| formula | space group | system | method | remark | result | experiment |
|---|---|---|---|---|---|---|
| YRu₂Ga₂B | P4/mmm | neutral Ru-on-Ga antisite (Ru_{Ga}), supercell of 24 atoms | optB88-vdW | - | mean density of states in a window of roughly ±0.4 eV centred on EF 0.484 states/eV per atom | - |
| SrPdSb | P-6m2 | - | r2SCAN+D3(BJ)-ATM+SOC | - | mean density of states in a window of roughly ±0.2 eV centred on EF 0.506 states/eV per atom; ⟨vF⟩ 5.940 10⁵ m/s | - |
| LaCuO₃ | Imma | neutral O-site vacancy (V_{O}) (5-fold site), supercell of 40 atoms | HSE06 | - | mean density of states in a window of roughly ±0.4 eV centred on EF 0.139 states/eV per atom | - |
| Pd₅Cu₅B₂ | F4̄3m | - | BEEF-vdW | - | mean density of states in a window of roughly ±0.4 eV centred on EF 0.309 states/eV per atom | - |
| La6InSn2 | P-62m | (10-10) surface, 22.6 Å film | LDA | doubtful: it includes the strain energy of another functional's geometry | specific surface energy 0.95 J/m^2 | - |
| (112̄0)-oriented SrMgAu₂Ge₂ surface | P3̄m1 | 8.9 Å thick film | HSE06 | doubtful | mean density of states in a window of roughly ±0.2 eV centred on EF 0.381 states/eV per atom | - |
| (100)-oriented Hf₄RhPd surface | Cmmm | 4.6 Å thick film | HSE06 | - | mean density of states in a window of roughly ±0.2 eV centred on EF 0.656 states/eV per atom | - |
| (001)-oriented lacunar spinel V₄GaSe₈ surface | F4̄3m | 10.0 Å thick film | PBEsol | - | theoretical band-gap energy 0.00 eV | bulk V4GaSe8 (cubic lacunar spinel, F-43m): band gap = 0.17 eV (single crystal, 300 K, infrared reflectivity) |
| Ba₇F₁₂Cl₂ | P6̄ | neutral Cl-site vacancy (V_{Cl}) (15-fold site), supercell of 42 atoms | r2SCAN | - | total spin magnetic moment of the cell 1 μ_B; maximum local spin moment 0.016 μ_B | - |
| ZrHf₂S | Cmcm | - | HSE12 | - | average volume per atom 19.0 Å³/atom | - |
| Pt₄Pd₃Al | C2/m | Tl replacing Al (Tl_{Al}), on 1 of 4 sublattice sites | r2SCAN | - | substitution energy 2.80 eV | - |
| molybdenum monoboride | C2/c | Ru replacing Mo (Ru_{Mo}), on 1 of 14 sublattice sites | HSE06 | - | mean density of states in a window of roughly ±0.4 eV centred on EF 0.331 states/eV per atom | - |
| Cd6Te5Se | Cm | - | PET-OMat-S (machine-learned potential) | - | Debye temperature derived from elastic moduli 158.2 K | - |
| Mg₂SeIBr | C2/m | - | LDA | doubtful | reciprocal of the direction-averaged inverse hole effective mass 0.528 m_0 | - |
| (010)-oriented YHf₅N₆ surface | C2/m | 4.8 Å thick film | HSEsol | - | work function φ 3.56 eV | - |
| NiZrP2 | P4/nmm | (100) surface, 3.6 Å film | PET-OMat-S (machine-learned potential) | - | specific surface energy 1.40 J/m^2 | - |
| Ta₂Se | P4/nmm | Sb replacing Ta (Sb_{Ta}) (13-fold site), with 25% antimony | rev-vdW-DF2 | doubtful: the average over energy may be far from the value at the Fermi level itself, and can even change the other way | mean density of states in a window of roughly ±0.4 eV centred on EF 0.572 states/eV per atom | - |
| (112̄0)-oriented InSnSb surface | P6₃mc | 4.2 Å thick film | SOGGA | doubtful: it includes the strain energy of another functional's geometry | specific surface energy 0.48 J/m^2 | - |
| (010)-oriented calcium zirconate surface | Cmcm | 5.2 Å thick film | r2SCAN | - | specific surface energy 1.82 J/m^2 | - |
| Rb3TiCl6 | R-3 | - | PET-OMat-S (machine-learned potential) | - | formation energy per atom -2.00 eV per atom | - |
| (112̄0)-oriented GeSi₈C surface | R3m | 5.6 Å thick film | PBEsol | - | work function φ 4.96 eV | - |
| Mg₂TaAlB₈ | P6/mmm | neutral Mg-on-Al antisite (Mg_{Al}), relative to the pure elements, supercell of 48 atoms | r2SCAN | - | defect formation enthalpy ΔHf -0.07 eV | - |
| Fe₇Ni₂ | - | slab cut parallel to the (0001) plane, ~7 Å thick ({111} of the parent cubic lattice), outermost Fe replaced by Ru | HISS | - | theoretical band-gap energy 0.00 eV | - |
| Ta₅Rh | P4/mmm | Sn replacing Ta (Sn_{Ta}) (site 2 of 3), on 1 of 20 sublattice sites | AM05 | - | mean density of states in a window of roughly ±0.4 eV centred on EF 0.803 states/eV per atom | - |